Calculated properties

Task: estimate the PET-OMAD-S (machine-learned potential) result for a Ti dopant on a Ta site (Ti_Ta) in TaMoCo3Ni3 (#38) (1/4 substitution).
Answer: substitutional energy -0.41 eV

Task: estimate the SevenNet-0 (machine-learned potential) result for ZnSc2N2F2 (#216).
Answer: VRH Poisson's ratio 0.387, vL (polycrystal) 6.117 km/s, shear sound speed (polycrystalline) 2.623 km/s and Debye temperature from elastic constants 367.7 K

Task: estimate the HSE06@PBE result for a C dopant on a N site (C_N) (site 2 of 2) in phenacite-type Ge3N4 (1/16 substitution).
Answer: computed gap between the highest occupied and lowest unoccupied levels 2.045 eV, net magnetic moment of the simulation cell (spin only) 1 μ_B and maximum site-projected spin moment 0.245 μ_B

Q: What does LAK give for a Si dopant on a N site (Si_N) (site 1 of 2) in Ga3N2As (#156) (1/8 substitution)?
A: The electronic DOS in a window of about ±0.4 eV centered on the Fermi energy is 0.080 states/eV per atom.

Task: estimate the PBE result for TiNb (#221).
Answer: ρ 6.728 g/cm3, mean nearest-neighbour distance 2.826 Å, average distance from Nb to its 8 nearest neighbors 2.826 Å and average distance from Ti to its 8 nearest neighbors 2.826 Å

Q: What does PBE give for a Cd dopant on an Al site (Cd_Al) (site 1 of 2) in ordered Sc0.2In0.4Al0.4N (#160) (with 25% cadmium) (remark: doubtful: the moment doesn't fit the electron count, so bands are partly filled on this k-mesh)?
A: The net magnetic moment of the simulation cell (spin only) is 0.662 μ_B and the maximum site-projected spin moment is 0.444 μ_B.

Task: estimate the r²SCAN result for the (11-20) surface of ordered Mg0.5Hg0.5Se0.5Te0.5 (#160) (11.1 Å thick).
Answer: ionisation energy 5.58 eV

Task: estimate the PBE result for a Cr dopant on a vanadium site (Cr_V) in ScVSi2S2 (#99) (1/4 substitution).
Answer: substitutional energy 1.06 eV

Q: What does PBE give for fcc Pt?
A: The mean atomic volume is 15.6 Å³/atom.
Experiment gives Pt (Fm-3m) a volume of 15.09 Å³/atom (diffraction).

Q: What does PBE give for ZrIrNi2Si4 (#6)?
A: The electronic DOS in a window of about ±0.4 eV centered on the Fermi energy is 0.373 states/eV per atom.

Q: What does PBE+D4 give for the (11-20) surface of In2GaAs2Sb (#156) (4.3 Å thick)?
A: The ionisation energy is 5.03 eV.

Q: What does PW91 give for a nanosheet of Sb2Te3 (#166) (1L)?
A: The electron affinity χ is 3.34 eV.

Q: What does PBE give for α-Ta?
A: The mean atomic volume is 18.3 Å³/atom.
In experiments on it, the volume is 18.06 Å³/atom (diffraction).

Q: What does r2SCAN+rVV10 give for ZnAlCrS4 (Imma) (remark: doubtful: it includes the strain energy of another functional's geometry)?
A: The formation energy is -1.21 eV per atom.

Task: estimate the PBEsol result for the (110) surface of LiCdPtSn (#216) (9.2 Å thick).
Answer: electronic DOS in a window of about ±0.2 eV centered on the Fermi energy 0.324 states/eV per atom

Q: What does HSE06@PBE give for the (11-20) surface of CsICl2 (#166) (9.0 Å thick)?
A: The electron affinity χ is 3.18 eV.

Task: estimate the BLYP result for the (010) surface of AuCu4Al5 (#8) (4.1 Å thick) (remark: doubtful: it includes the strain energy of another functional's geometry).
Answer: surface energy γ 0.78 J m⁻²

Task: estimate the HSE06@PBE result for a N dopant on an O site (N_O) (site 2 of 4) in monoclinic AlNbO4 (1/32 substitution) (remark: doubtful).
Answer: computed width of the largest electronic gap close to EF 2.354 eV

Task: estimate the PET-OMat-S (machine-learned potential) result for CoCuAl2 (Pmn21).
Answer: formation energy -0.32 eV per atom

Q: What does r²SCAN give for W2Mo3Si3 (#15)?
A: The unit-cell parameter a is 10.81 Å, the cell length b is 9.648 Å and the length of lattice vector c is 4.898 Å.

Task: estimate the PBE result for a nanosheet of MoSSe (#164) (layer count 2).
Answer: ionisation energy 4.58 eV

Q: What does PBEsol give for a neutral Al vacancy (site 3 of 3) in Al5InN6 (P2/m) (24-atom cell) (remark: doubtful: the moment doesn't fit the electron count, so bands are partly filled on this k-mesh)?
A: The net magnetic moment of the simulation cell (spin only) is 0.802 μ_B and the maximum site-projected spin moment is 0.093 μ_B.

Q: What does r2SCAN+rVV10 give for CaPb3I8 (#164)?
A: The mean atomic volume is 41.9 Å³/atom.

Task: estimate the r²SCAN result for TiTaGe2Si2 (C2).
Answer: electronic DOS in a window of about ±0.2 eV centered on the Fermi energy 0.280 states/eV per atom